{"compound": "Bi2Se3", "space_group": "Pnma", "system": "-2% biaxial strain in the (100) plane", "method": "PBE+D3(BJ)", "calculated minimum direct band gap [eV]": 0.895, "observed": "unstrained Bi2Se3 (quintuple-layer structure, R-3m): band gap 0.3 eV (ARPES)"}
{"compound": "Y3InN4", "space_group": "R-3m", "system": "-2.4% axial strain along [0001] at fixed cross-section", "method": "SevenNet-l3i5 (machine-learned potential)", "elastic strain energy [meV atom⁻¹]": 7.559, "uniaxial stress (+ tensile, − compressive) [GPa]": -7.095}
{"compound": "MgCu2-type Ni2Y", "method": "PET-OMat-S (machine-learned potential)", "longitudinal sound speed in the polycrystalline material [km/s]": 4.904, "shear sound speed (polycrystalline) [km/s]": 2.509, "elastic-constant Debye temperature T_D [K]": 337.0, "observed": "Ni2Y (F-43m): Debye temperature 295 K (polycrystal, calorimetric, Cp/T against T² below 4 K)"}
{"compound": "W2ZrC3", "space_group": "P-3m1", "method": "PET-MAD-S 1.6 (machine-learned potential)", "remark": "without LO-TO splitting", "maximum zone-center phonon frequency (no LO-TO splitting) [1/cm]": 628}
{"compound": "YSc2In2N5", "space_group": "R-3m", "method": "DFT-PBEsol", "bulk modulus B_0 [GPa]": 189}
{"compound": "wurtzite CdS", "space_group": "P6_3mc", "method": "rSCAN", "calculated minimum direct band gap [eV]": 1.435, "observed": "band gap 2.45 eV (wurtzite)"}
{"compound": "Sc5AlN6", "space_group": "P2/m", "system": "uniaxial [001] strain of -1%", "method": "DFT-PBEsol", "elastic strain energy [meV atom⁻¹]": 1.411, "uniaxial stress (+ tensile, − compressive) [GPa]": -4.069}
{"compound": "PtNiSi", "space_group": "F-43m", "system": "at 10 GPa", "method": "DFT (LDA)", "volume per atom [Å³/atom]": 13.3}
{"compound": "hcp Al", "system": "[1-100]–[11-20] shear strain: +1.5%", "method": "DFT-PBE", "remark": "without LO-TO splitting", "maximum zone-center phonon frequency (no LO-TO splitting) [1/cm]": 310}
{"compound": "ordered MoS0.5Se1.5", "space_group": "P2/m", "system": "[010]–[001] shear strain: +4.5%", "method": "r2SCAN+D3(BJ)", "elastic strain energy [meV atom⁻¹]": 2.054, "stress in shear [GPa]": 0.693}
{"compound": "Cu3Zn3P4", "space_group": "P-43m", "method": "PBE+D3(BJ)", "remark": "doubtful: it includes the strain energy of another functional's geometry", "E_f [eV/atom]": 0.07}
{"compound": "Ag", "space_group": "Fm-3m", "method": "DFT-r2SCAN", "volume per atom [Å³/atom]": 17.3, "observed": "volume 17.05 Å³/atom (293 K, diffraction)"}
{"compound": "CoIrNi2Si4", "space_group": "Pm", "method": "GFN1-xTB (tight binding)", "remark": "without LO-TO splitting", "maximum zone-center phonon frequency (no LO-TO splitting) [1/cm]": 370}
{"compound": "B2 VMn", "system": "[001]–[110] shear strain: +5.4%", "method": "TPSS", "calculated bandgap [eV]": 0.00}
{"compound": "YScAlN3", "space_group": "P2/c", "method": "DFT-PBEsol", "smallest first-neighbour distance of aluminum [Å]": 2.055, "longest Al bond length in the first coordination shell [Å]": 2.275}
{"compound": "ZrN", "space_group": "Fm-3m", "system": "using the TiN cell parameters", "method": "MACE-MPA-0 (machine-learned potential)", "isotropic shear modulus μ (Hill approximation) [GPa]": 213.5, "aggregate Young's modulus Y (VRH) [GPa]": 579.6, "C11 [GPa]": 1353, "C12 [GPa]": 339.1, "C44 [GPa]": 109.0, "observed": "unstrained ZrN (NaCl type, Fm-3m): shear modulus 159 GPa; unstrained ZrN (fcc, Fm-3m): Young's modulus 510 GPa"}
{"compound": "HfLu", "space_group": "P-6m2", "method": "DFT-PBE", "remark": "without LO-TO splitting", "maximum zone-center phonon frequency (no LO-TO splitting) [1/cm]": 112}
{"compound": "TaWC2", "space_group": "Imm2", "method": "DFT-PBE", "density of states within about 0.2 eV of the Fermi energy [states/eV per atom]": 0.569, "⟨v_F⟩ [10⁵ m/s]": 3.349}
{"compound": "KNiV2O7", "space_group": "P2/c", "method": "PBE+U", "volume per atom [Å³/atom]": 12.6}
{"compound": "HfZrNi2Al2", "space_group": "Amm2", "method": "DFT-PBE", "density of states within about 0.4 eV of the Fermi energy [states/eV per atom]": 0.501}
{"compound": "Sn2ZrTiO6", "space_group": "Amm2", "system": "using the Pb2ZrTiO6 cell parameters", "method": "DFT-PBE", "calculated bandgap [eV]": 1.54}
{"compound": "SnSi2", "space_group": "Cm", "system": "uniaxial [100] strain of +1.2%", "method": "PET-OMat-S (machine-learned potential)", "volume per atom [Å³/atom]": 25.2}
{"compound": "Pb3HfTi2O9", "space_group": "Cmmm", "method": "MACE-MPA-0 (machine-learned potential)", "remark": "without LO-TO splitting", "maximum zone-center phonon frequency (no LO-TO splitting) [1/cm]": 797}
{"compound": "rock salt ScN", "system": "uniaxial [001] strain of +0.5%", "method": "DFT-PBEsol", "volume per atom [Å³/atom]": 11.2, "observed": "unstrained ScN (Fm-3m): volume 11.46 Å³/atom (diffraction)"}
{"compound": "CdZnO2", "space_group": "P-4m2", "method": "DFT-PBE", "cell length a [Å]": 3.417, "cell length c [Å]": 4.960, "crystal density [g/cm^3]": 6.013, "mean distance to the closest neighbouring atom [Å]": 2.066, "smallest first-neighbour distance of cadmium [Å]": 2.217, "longest Cd bond length in the first coordination shell [Å]": 2.217}
{"compound": "ordered HgS0.5Te0.5", "space_group": "Pmmn", "method": "MACE-MPA-0 (machine-learned potential)", "volume per atom [Å³/atom]": 25.8}
{"compound": "ZrSn2SSe5", "space_group": "P3m1", "method": "DFT (LDA)", "remark": "doubtful: the gap is so narrow that the bands may be inverted", "directionally averaged hole effective mass (harmonic mean) [m_0]": 0.531}
{"compound": "ZrTi5N4O6", "space_group": "Cm", "system": "(001) biaxial strain, ε = -1%", "method": "DFT-PBE", "longest Zr bond length in the first coordination shell [Å]": 2.278, "out-of-plane strain normal to (001) [%]": 0.671}
{"compound": "V2O2Se", "space_group": "I4/mmm", "method": "DFT-PBEsol", "remark": "doubtful", "crystal density [g/cm^3]": 5.789}
{"compound": "ordered Sn0.125Si0.875C", "space_group": "Pm", "system": "(001) biaxial strain, ε = +0.75%", "method": "GFN1-xTB (tight binding)", "volume per atom [Å³/atom]": 11.6}
{"compound": "L12 PtNi3", "method": "DFT-PBEsol", "spin polarization near E_F [%]": -69.89, "largest local spin magnetic moment μ_spin [Bohr magnetons]": 0.695}
{"compound": "PtCu5", "space_group": "C2/m", "system": "uniaxial [001] strain of +0.5%", "method": "DFT-PBEsol", "volume per atom [Å³/atom]": 12.1}